Simulation summary

At the vdW-DF-cx level, FeCo2Ni5 (space group Pm) shows a density of states within about 0.4 eV of the Fermi energy of 1.155 states/eV per atom, a near-EF spin polarization of -56.24 % and a maximum atom-resolved spin moment of 2.609 μ_B.
According to PW91, antimony incorporated on the platinum sublattice (SbPt) in LiPtF6 (space group R-3) (site fraction 1/4) (remark: doubtful) has a density of states within about 0.4 eV of the Fermi energy of 0.471 states/eV per atom.
According to GGA-PBE, a neutral germanium monovacancy (VGe) (next to 2 Ge, 3 Si and 5 W) in WGeSi (space group Amm2) (24-atom simulation cell) has a density of states within about 0.4 eV of the Fermi energy of 0.347 states/eV per atom.
According to GGA-PBEsol, a neutral zirconium monovacancy (VZr) (site 1 of 2) in HfZr3Ti2N6 (space group P-3m1) (48-atom simulation cell) has a density of states within about 0.4 eV of the Fermi energy of 0.328 states/eV per atom.
According to r2SCAN meta-GGA, Cu substituting for Ni in MnNiP (space group P-62m) (16.7% Cu) has a density of states within about 0.4 eV of the Fermi energy of 0.581 states/eV per atom, a cell spin magnetic moment of 17.06 μ_B and a maximum atom-resolved spin moment of 2.981 μ_B.
At the GGA-PBE level, titanium incorporated on the tantalum sublattice (TiTa) (next to 1 B and 5 C) in Hf3Ta3BC5 (space group Cm) (dopant: Ti, 16.7%) shows a density of states within about 0.4 eV of the Fermi energy of 0.249 states/eV per atom.
According to DFT-LDA, CuAl7 (space group C2/m) (-3.6% biaxial epitaxial strain on (001), i.e. {111} referred to the cubic parent cell) has a density of states within about 0.4 eV of the Fermi energy of 0.354 states/eV per atom.
At the vdW-DF-C09 level, zirconium incorporated on the hafnium sublattice (ZrHf) (next to 1 C and 5 N) in Hf4CN3 (space group C2/m) (dopant: Zr, 25%) shows a density of states within about 0.4 eV of the Fermi energy of 0.270 states/eV per atom.
According to GGA-PBEsol, a sheet of Sn4S5TeSe2 (remark: doubtful) has a density of states within about 0.4 eV of the Fermi energy of 0.109 states/eV per atom.
At the rSCAN level, aluminum incorporated on the silicon sublattice (AlSi) in TaSiC2 (space group P63mc) (site fraction 1/8) shows a density of states within about 0.4 eV of the Fermi energy of 0.295 states/eV per atom.
At the GGA-PBEsol level, BaAu5 (space group P6/mmm) shows a density of states within about 0.4 eV of the Fermi energy of 0.393 states/eV per atom.
According to GGA-PBEsol, a neutral tin monovacancy (VSn) in L12 LaSn3 (space group Pm-3m) (32-atom simulation cell) has a density of states within about 0.4 eV of the Fermi energy of 0.542 states/eV per atom.
At the GGA-PBEsol level, KNi2Se2 (space group I4/mmm) shows a density of states within about 0.4 eV of the Fermi energy of 1.044 states/eV per atom.
According to GGA-PBEsol, aluminum incorporated on the nickel sublattice (AlNi) (4-fold site) in SrHfNi2Bi2 (space group R3m) (dopant: Al, 12.5%) has a density of states within about 0.4 eV of the Fermi energy of 0.360 states/eV per atom.
According to r2SCAN meta-GGA, HfAl (space group P4/mmm) has a density of states within about 0.4 eV of the Fermi energy of 0.651 states/eV per atom.
At the GGA-PBE level, orthorhombic NiGe (space group Pnma) shows a density of states within about 0.4 eV of the Fermi energy of 0.333 states/eV per atom.
At the DFT-LDA level, La2Zn6SnGe2 (space group Amm2) shows a density of states within about 0.4 eV of the Fermi energy of 0.220 states/eV per atom.
At the r2SCAN meta-GGA level, Ti2AlN3 (space group P-1) shows a density of states within about 0.4 eV of the Fermi energy of 0.251 states/eV per atom.
According to GGA-PBE, a neutral Fe vacancy in FePt2Hg (space group P4/mmm) (32-atom cell) has a density of states within about 0.4 eV of the Fermi energy of 0.639 states/eV per atom, a near-EF spin polarization of -43.07 %, a cell spin magnetic moment of 25.68 μ_B and a maximum atom-resolved spin moment of 3.131 μ_B.
According to PW91, Ir2Pd (space group I4/mmm) has a density of states within about 0.4 eV of the Fermi energy of 1.234 states/eV per atom.
At the r2SCAN+rVV10 level, CaScPt4 (space group F-43m) shows a density of states within about 0.4 eV of the Fermi energy of 0.643 states/eV per atom.
According to GGA-PBEsol, chlorine incorporated on the oxygen sublattice (ClO) (next to 1 Fe and 1 Nb) in Ba2FeNbO6 (space group P4/mmm) (dopant: Cl, 4.17%) (remark: not the ground state) has a density of states within about 0.4 eV of the Fermi energy of 0.211 states/eV per atom, a near-EF spin polarization of -57.24 %, a cell spin magnetic moment of 15.07 μ_B and a maximum atom-resolved spin moment of 3.357 μ_B.
At the GGA-PBEsol level, TiTa2NbC4 (space group P2/m) shows a density of states within about 0.4 eV of the Fermi energy of 0.321 states/eV per atom.
According to RPBE, palladium incorporated on the aluminum sublattice (PdAl) in CsCl-type ScAl (site fraction 1/16) has a density of states within about 0.4 eV of the Fermi energy of 0.569 states/eV per atom.
At the GGA-PBEsol level, W shows a density of states within about 0.4 eV of the Fermi energy of 0.483 states/eV per atom, a directionally averaged bare plasma frequency of 7.763 eV and a direction-averaged resistivity scaling figure of merit (ρ0λ) of 7.947 10⁻¹⁶ Ω m². Experiment gives W (Im-3m) a plasma energy of 6.2 eV (295 K, Drude fit). Experiment gives W (Im-3m) a product of resistivity and mean free path of 10.1 10⁻¹⁶ Ω m² (film, by Fuchs' model, Fuchs-Sondheimer fit of resistivity against thickness).
According to GGA-PBE, TiNbCN (space group P3m1) has a density of states within about 0.4 eV of the Fermi energy of 0.292 states/eV per atom.
According to rev-vdW-DF2, antimony incorporated on the sulfur sublattice (SbS) (next to 3 W) in TaWS4 (space group P-6m2) (dopant: Sb, 6.25%) has a density of states within about 0.4 eV of the Fermi energy of 0.520 states/eV per atom.
At the WC level, a neutral Ta-on-W antisite in TaWTe4 (space group P-6m2) (24-atom cell) (remark: doubtful) shows a density of states within about 0.4 eV of the Fermi energy of 0.593 states/eV per atom.
According to LDA (VWN), NiPd (space group P-3m1) has a density of states within about 0.4 eV of the Fermi energy of 1.610 states/eV per atom, a near-EF spin polarization of -46.29 % and a maximum atom-resolved spin moment of 0.749 μ_B.
At the GGA-PBEsol level, Al substituting for Ni in Co2NiSi6 (space group P-3m1) (1 in 4) (remark: doubtful) shows a density of states within about 0.4 eV of the Fermi energy of 0.242 states/eV per atom.
According to GGA-PBE, HfZrV2S8 (space group C2/m) has a density of states within about 0.4 eV of the Fermi energy of 0.491 states/eV per atom, a near-EF spin polarization of 67.53 % and a maximum atom-resolved spin moment of 0.963 μ_B.
According to rSCAN, bcc Fe has a density of states within about 0.4 eV of the Fermi energy of 0.744 states/eV per atom, a near-EF spin polarization of -64.90 % and a maximum atom-resolved spin moment of 2.698 μ_B. In experiments on it, the ordered moment is 2.2 μB (for Fe, by neutron scattering).